Simulation summary

In the lab, ZrHg3 (Pm-3m) shows a volume of 20.79 Å³/atom (diffraction). When ZrHg3 [Pm-3m] is calculated with GGA-PBE, the mean atomic volume is 22.0 Å³/atom.

In experiments on BiNbO4 (Pnna), the highest zone-centre phonon is 894 cm⁻¹ (powder, Raman scattering at room temperature). When BiNbO4 [Cmmm] is calculated with SevenNet-0 (machine-learned potential) (remark: without LO-TO splitting), the highest optical phonon frequency at Γ is 702 cm-1.

We ran WC on TaHf2C3 [Immm] (remark: doubtful: it includes the strain energy of another functional's geometry) and found that its ΔEf is -0.93 eV per atom.

We ran TPSS on BaNi2PAs [P4mm] (AFM stacking of FM (001) layers) and found that its DOS within ~0.4 eV of EF is 0.595 states/eV per atom and its maximum local spin moment is 0.354 μ_B.

When Ga5AlAs6 [C222] ((001) plane strained biaxially by +1%) is calculated with MACE-MPA-0 (machine-learned potential), the mean atomic volume is 23.8 Å³/atom.

We ran r2SCAN+rVV10 on NbTiSe3Te [P3m1] ((0001) plane strained biaxially by -1.5%) and found that its energy difference ΔE with respect to the unstrained lattice is 6.216 meV atom⁻¹ and its average in-plane stress (tensile positive) is -2.704 GPa.

When Sr3NAs [Pnma] (using the Ca3NAs cell parameters) is calculated with GGA-PBEsol (remark: doubtful: the gap is so narrow that the bands may be inverted), the hole effective mass mh* harmonically averaged over directions is 0.502 m₀.

When AgSn2SbBr8 [P4mm] is calculated with rev-vdW-DF2, the calculated energy band gap is 0.00 eV.

We ran r2SCAN meta-GGA on In4YSc3N8 [P3m1] ((11-20) plane strained biaxially by -2%) and found that its average electron effective mass is 0.22 m₀.

We ran GGA-PBEsol on B4AsPN2 [P-42m] and found that its lowest zone-centre optic mode frequency (negative when imaginary) is 282.7 cm-1.

When IrNi [P4/mmm] (on the lattice of CoNi) is calculated with PET-OMat-S (machine-learned potential), the elastic tensor component C44 is 281.3 GPa, the νH is 0.326, the longitudinal wave velocity of the polycrystalline aggregate is 6.851 km/s, the vt (polycrystal) is 3.481 km/s and the θD^el is 525.0 K.

When Na6S5O [P31m] ((0001) plane strained biaxially by +3.6%) is calculated with RPBE, the average electron effective mass is 0.36 m₀.

We ran PET-OMat-S (machine-learned potential) on In2Ga3Al3N8 [Pm] (remark: without LO-TO splitting) and found that its highest optical phonon frequency at Γ is 748 cm-1.

We ran SevenNet-0 (machine-learned potential) on Ru11Mo [Pmm2] (remark: without LO-TO splitting) and found that its highest optical phonon frequency at Γ is 240 cm-1.

We ran GGA-PBE on HfNbW2O8 [C2/m] and found that its mean atomic volume is 11.9 Å³/atom.

We ran GFN1-xTB (tight binding) on Ga6PAs5 [Cm] ((001) plane strained biaxially by -1.5%) and found that its mean atomic volume is 23.3 Å³/atom.